DFT results

In19P14Te7 in P31m
functional: r2SCAN+rVV10
formation energy: -0.32 eV/atom

KGaAl4O2N4 in I-4m2
functional: r2SCAN+rVV10
formation energy: -1.83 eV/atom

Nb5Re3 in Im-3m
functional: revTPSS
formation energy: -0.25 eV/atom

Rh3Pd4As10P4 in P21/c
functional: r²SCAN
formation energy: -0.46 eV/atom

CsCu3O4 in P4/mmm
functional: r2SCAN+U+rVV10
formation energy: -0.90 eV/atom

AcTe3 in P21/m
functional: r2SCAN+rVV10
formation energy: -1.06 eV/atom

Na2ScHf2As3S2 in I4/mmm
functional: r2SCAN+rVV10
formation energy: -1.36 eV/atom

Ni2P in P-62m
functional: r²SCAN
formation energy: -0.48 eV/atom
observed: formation enthalpy -44 kcal/mol (298 K)

PtAgAu4 in Cmcm
functional: r2SCAN+rVV10
formation energy: 0.00 eV/atom

LaCO in C2/m
functional: r2SCAN+rVV10
formation energy: -2.15 eV/atom
observed: formation enthalpy -1339 kJ/mol for La2O2C2, or -2.313 eV/atom (CO equilibrium pressure over La2O3 + C)

Rb3VSe4 in Pnma
functional: r2SCAN+rVV10
formation energy: -1.27 eV/atom

Li2Ca2MgSn2Te6 in R3m
functional: r2SCAN+rVV10
formation energy: -1.08 eV/atom

Ba2CeCdO5 in Ima2
functional: r²SCAN
formation energy: -2.78 eV/atom

In2SeS in R3m
functional: r2SCAN+rVV10
formation energy: -0.67 eV/atom

Ta2NbOs2 in I4/mmm
functional: r²SCAN
formation energy: -0.27 eV/atom

K2BiPaO6 in P4/mmm
functional: r²SCAN
formation energy: -2.32 eV/atom